Calculated properties

DFT-HSE06 gives PtAu5 in C2/m (at 4 GPa) a density of states within about 0.2 eV of the Fermi energy of 0.253 states/eV per atom.

In experiments on Mn3Pt (Pm-3m), the ordered moment is 3 μB (for Mn, give or take 0.3, at 77 K, by neutron diffraction, on a powder). HISS gives Mn₃Pt in Pm3̄m a density of states within about 0.2 eV of the Fermi energy of 0.271 states/eV per atom, a spin polarization P close to the Fermi level of -25.61 % and a largest atomic spin magnetic moment of 3.898 μ_B.

DFT-PBEsol gives NiP₂Ta in P6₃/mmc a density of states within about 0.2 eV of the Fermi energy of 0.402 states/eV per atom, a G_VRH of 111.7 GPa, a modulus of elasticity (Hill average) of 283.0 GPa, a C11 of 309.6 GPa, a C12 of 146.7 GPa and a C13 of 131.5 GPa.

HISS gives PdO2F in C2221 a density of states within about 0.2 eV of the Fermi energy of 0.368 states/eV per atom.

DFT-r2SCAN predicts that Heusler Pd₂ScSn (+1% [001] uniaxial strain) has a density of states within about 0.2 eV of the Fermi energy of 0.449 states/eV per atom, a mean carrier speed at the Fermi energy of 5.296 10⁵ m/s, a ħω_p (directional average) of 4.504 eV, a bare in-plane plasma frequency ωp,ab of 4.459 eV, a c-axis Drude plasma frequency of 4.594 eV and a directionally averaged resistivity–mean free path product of 14.13 10⁻¹⁶ Ω m².

DFT-PBEsol predicts that AgIn₄Ni in P4/mmm has a density of states within about 0.2 eV of the Fermi energy of 0.356 states/eV per atom.

DFT-PBEsol predicts that SiTa₂ in I4/mcm (ε_biax = +3% in the (001) plane) has a density of states within about 0.2 eV of the Fermi energy of 0.560 states/eV per atom, an E_strained − E_unstrained of 35.23 meV atom⁻¹ and a direction-averaged in-plane stress σip (positive for tension) of 11.56 GPa.

rMS-RPBEl predicts that Pd₂Zn₃ in P3̄m1 has a density of states within about 0.2 eV of the Fermi energy of 0.374 states/eV per atom.

DFT-HSE06 predicts that CaGa₄V₂ in I4/mmm has a density of states within about 0.2 eV of the Fermi energy of 0.298 states/eV per atom, a G_VRH of 77.86 GPa, a modulus of elasticity (Hill average) of 189.4 GPa, a C11 of 191.3 GPa, a C12 of 87.27 GPa and a C13 of 48.39 GPa.

Measurements on unstrained In (I4/mmm) find a plasma energy of 10.9 eV (unrestricted Drude plus two-Lorentz fit). PBEsol+D3(BJ) gives body-centered tetragonal In (-1% [001] uniaxial strain) a density of states within about 0.2 eV of the Fermi energy of 0.425 states/eV per atom, a mean carrier speed at the Fermi energy of 15.59 10⁵ m/s, a ħω_p (directional average) of 11.16 eV, a bare in-plane plasma frequency ωp,ab of 11.00 eV, a c-axis Drude plasma frequency of 11.46 eV and a directionally averaged resistivity–mean free path product of 6.471 10⁻¹⁶ Ω m².

vdW-DF3-opt2 gives BaTiAs2 in P63/mmc (+2.4% biaxial strain in the (0001) plane) a density of states within about 0.2 eV of the Fermi energy of 0.322 states/eV per atom.

N12 gives AlTa₂ in Fmmm (at the lattice parameters of Mo₂Al) a density of states within about 0.2 eV of the Fermi energy of 0.788 states/eV per atom, a mean carrier speed at the Fermi energy of 4.504 10⁵ m/s, a ħω_p (directional average) of 6.033 eV and a directionally averaged resistivity–mean free path product of 7.605 10⁻¹⁶ Ω m².

vdW-DF-C09 gives CaCuLaPt in P3m1 a density of states within about 0.2 eV of the Fermi energy of 0.631 states/eV per atom and a mean carrier speed at the Fermi energy of 3.588 10⁵ m/s.

DFT (LDA) predicts that Pd₃Se₅Te in P3m1 (at the lattice parameters of Pt₃TeSe₅) has a density of states within about 0.2 eV of the Fermi energy of 0.480 states/eV per atom.

DFT-r2SCAN gives NbO₄Ti in I4̄m2 (ε = +2% along [001], all other strain components zero) a density of states within about 0.2 eV of the Fermi energy of 0.404 states/eV per atom, a spin polarization P close to the Fermi level of 77.20 %, a largest atomic spin magnetic moment of 0.457 μ_B, an E_strained − E_unstrained of 3.049 meV atom⁻¹ and a stress along the uniaxial loading direction (positive for tension) of 3.740 GPa.

DFT (LDA) predicts that S₃Se₂TeTi₃ in P3m1 has a density of states within about 0.2 eV of the Fermi energy of 0.746 states/eV per atom.